Computed values

Within r2SCAN meta-GGA, Zr₃NbN₄ (R3̄m) is found to have a volume of 12 Å³/atom.
Cs₂K₂CdP₂ (R3̄m) was studied in r2SCAN+rVV10, where its magnetic moment per atom equals 0.0 μ_B/atom.
ScTe (Fm3̄m) was studied in r2SCAN meta-GGA, where its calculated density equals 5.62 g cm⁻³, its energy above the convex hull of competing phases equals 78 meV atom⁻¹, its E_coh equals 4.41 eV/atom and its electronic DOS g(E_F) equals 0.75 per eV per atom. Measurements on ScTe (hexagonal, P63/mmc) find a density of 5.65 g/cm³ (298 K).
Within r2SCAN meta-GGA, NaTaO3 (R3m) is found to have an ε_∞ of 4.57, a frequency of the softest optical mode at the Brillouin-zone center of 30 cm^-1, a highest phonon frequency at Γ with the non-analytical term correction of 875 cm^-1 and an average frequency of the IR-active modes of 31 cm^-1.
delafossite CuTaN₂ was studied in r2SCAN meta-GGA, where its calculated density equals 9.15 g cm⁻³, its energy above the convex hull of competing phases equals 149 meV atom⁻¹ and its E_coh equals 6.06 eV/atom.
Within r2SCAN+rVV10, CaSiHF7 (Cm) is found to have a formation energy of -3.4 eV/atom.
CsLiThSe₃ (Cmcm) was studied in r2SCAN+rVV10, where its magnetic moment per atom equals 0.0 μ_B/atom.
Within r2SCAN meta-GGA, BaZnInPb₂ (I4mm) is found to have a ρ(300 K) of 16 μΩ cm.
LiZnGa (P6̄m2) (wavelength: 300, thickness: 10) was studied in DFT (PBEsol), where its minimum principal-axis plasma energy ħω_p,min equals 6.25 eV, its reflectance (300 nm) equals 81 %, its plasmonic quality factor −ε_1/ε_2 at 300 nm equals 2.40, its lightness index L* equals 86, its CIELAB a* equals 1 and its CIELAB yellow-blue coordinate b* equals -5.
Na2LiAlF6 (R3) was studied in r2SCAN+rVV10, where its volume equals 11 Å³/atom. Experimentally, Na2LiAlF6 (P21/c) has a volume of 10.63 Å³/atom (293 K, diffraction).
PbSb2S4 (R-3m) was studied in r2SCAN+rVV10, where its effective mass of electrons equals 0.27 m_0.
BaPd₂Sb₂ (P4/nmm) was studied in r2SCAN meta-GGA, where its calculated density equals 8.03 g cm⁻³, its energy above the convex hull of competing phases equals -32 meV atom⁻¹, its E_coh equals 3.93 eV/atom and its electronic DOS g(E_F) equals 0.51 per eV per atom.